Ge2SSe [Pmc21], sheet, 2 layers
functional: LDA
calculated band gap: 1.08 eV
expt.: bulk Ge2SSe (alloy, Pnma): band gap 1.28 eV (optical absorption)

ZrSnS$_{4}$ [#10], sheet, 1 layer
functional: PBE
electron affinity: 6.28 eV